Simulation summary

Compound, Space group, System, Functional, Remark, Result, experiment
orthorhombic indium monosulfide, -, "(001) facet, 7.9 Å film", PBEsol, -, average nearest-neighbour interatomic distance 2.530 Å; vertical distance between the film's topmost and bottommost nuclei 8.827 Å; shortest nearest-neighbor distance 2.527 Å, -
Al4Te2SeS, -, sheet, PBE, -, IP 5.71 eV, -
GaAlSb2, Cm, "(010) surface, 11.2 Å film", r2SCAN, -, computed band gap Eg 0.00 eV, -
Al3N4Sc, Pm-3m, "neutral Sc_Al, 32-atom cell", mBJ, -, computed largest spacing between adjacent energy levels near the Fermi level 2.435 eV; computed E_LUMO − E_HOMO 2.435 eV, -
Al3PAs2, P3m1, "(11-20) surface, 5.9 Å film", HSE03, -, IP 5.77 eV, -
magnesiochromite (magnesium chromite), -, "neutral Vac_Mg, 28-atom cell, from the pure elements", PBEsol, not the ground state, formation enthalpy 4.50 eV, -
CrO2, -, "(001) film, about 7 Å thick", PBEsol, -, length of lattice vector a 6.218 Å; cell parameter along the b axis 6.218 Å; average nearest-neighbour interatomic distance 1.776 Å; distance between the outermost atomic planes 6.238 Å, -
AlCNbTi, P-6m2, "Ge_Al (next to 6 Al and 6 Ti), under +0.5% of biaxial strain in the (0001) plane, 1 in 8", LDA, -, density of states within about 0.4 eV of the Fermi energy 0.350 states/eV per atom, -
zinc silicon nitride (ZnSiN2), R3m, "Al_Si, 1 in 7", LDA, doubtful: it includes the strain energy of another functional's geometry, substitution energy E_sub -0.71 eV, -
Cl6MnSn, R3, "2D sheet, 2 layers", rev-vdW-DF2, -, computed band gap Eg 1.13 eV, -
rutile vanadium dioxide, P4_2/mnm, -, HSE06, -, largest local spin magnetic moment μ_spin 0.838 μB, -
Br2ClIK4, I4/mmm, -, PET-OMat-S (machine-learned potential), -, B0 15 GPa, -
C, Fmmm, -, SCAN, -, computed E_LUMO − E_HOMO 0.000 eV, -
GeNi2Si, P2_1, "(100) facet, 14.0 Å film", PBE, -, average nearest-neighbour interatomic distance 2.358 Å; vertical distance between the film's topmost and bottommost nuclei 12.83 Å; shortest nearest-neighbor distance 2.266 Å, -
AgLiNa2O2, C2/c, -, PBE, -, CBM effective mass 0.86 m0, -
rutile tin dioxide, P4_2/mnm, "(001) facet, 6.5 Å film", PBE, -, IP 6.89 eV, SnO2 (P42/mnm): ionisation energy = 7.9 eV
Be3CS, P3m1, "neutral Vac_Be (6-fold site), under -1.2% of biaxial strain in the (0001) plane (on the ordered crystal's own axes), 35-atom cell", PBE+D3(BJ), -, "avg. 1NN radial relaxation around the defect (+ outward, − inward) -0.061 Å; largest host-atom relaxation distance 1.267 Å", -
Al2As4GaSc, I4/mmm, "C_As (next to 2 Al, 2 Ga and 2 Sc), 1 in 16", LDA, doubtful: it includes the strain energy of another functional's geometry, substitution energy E_sub 1.79 eV, -
Al2InN8Sc3Y2, Pmm2, -, PBE, -, direction-averaged hole mass mh (harmonic mean) 0.436 m0; highest Γ-point phonon frequency of the simulation cell 681.8 cm^-1, -
MgZnO2, P3m1, "(11-20) surface, 8.2 Å film", HSE06@PBE, -, electron affinity (EA) 3.44 eV, -
hcp Pd, P63/mmc, "(10-10) surface, 7.1 Å film", MACE-MPA-0 (machine-learned potential), -, surface energy σ 1.34 J m-2, "Pd (fcc, Fm-3m): mean surface energy = 2.1 J/m²"
Ga3P2As, Imm2, -, PET-MAD-S 1.6+D3(BJ) (machine-learned potential), -, V/N 20.7 A^3/atom, -
In3Sn, Fm-3m, -, r2SCAN, -, ΔEf 0.06 eV/atom, -
Ge3Pd4Si, I4mm, -, PET-OMAD-S (machine-learned potential), -, ΔEf -0.49 eV/atom, -
Ge2SiSn, P6_3mc, "(10-10) facet, 7.1 Å film, hydrogen-capped", PBE, -, IP 4.51 eV, -
MoSeTe, -, "neutral Vac_Te (site 2 of 2) in a sheet, 36-atom cell", r2SCAN, -, computed E_LUMO − E_HOMO 0.105 eV, -
CoPt, -, "(001) film, about 9 Å thick ({311} on the underlying cubic axes), with Ir for the outermost Pt", PBEsol, -, density of states within about 0.2 eV of the Fermi energy 1.421 states/eV per atom; spin polarization near the Fermi level -33.26 %; largest local spin magnetic moment μ_spin 1.783 μB, -
Heusler Ru2TiSn, Fm-3m, "(110) surface, 8.8 Å film", WC, doubtful: it includes the strain energy of another functional's geometry, surface energy σ 2.23 J m-2, -
AlGaInN3, Pmm2, "neutral Vac_In (site 2 of 2), 24-atom cell", WC, -, computed largest spacing between adjacent energy levels near the Fermi level 0.343 eV; computed E_LUMO − E_HOMO 0.121 eV, -
Al5BN6, R3, "Ge_B, 1 in 4", PET-OMat-S (machine-learned potential), -, substitution energy E_sub 1.13 eV, -
Li2NbO6Sb, R3, "neutral Li_Nb, 40-atom cell, from the pure elements", MACE-MPA-0+D3(BJ) (machine-learned potential), -, formation enthalpy 10.63 eV, -
niobium phosphide (NbP), I4_1md, "(110) facet, 3.5 Å film", PBEsol0, -, computed band gap Eg 0.00 eV, "bulk NbP (non-centrosymmetric tetragonal, I41md): band gap = 0 eV (metallic, no gap)"